Calculations on BaSrCeFeO6 (F-43m, #216) with r2SCAN+U yield a mean atomic volume of 14.3 A^3/atom.
With r2SCAN, we obtain for Y2ScRh3 (Cmmm) a mean atomic volume of 18.8 A^3/atom.
Calculations on C4H8Cl4NOP (P21/c, #14) with r2SCAN+rVV10 yield a mean atomic volume of 12.2 A^3/atom. Experimentally, it has a volume of 13.04 Å³/atom (298 K, diffraction).
Calculations on D019 Mg3Al with r2SCAN yield a mean atomic volume of 20.6 A^3/atom.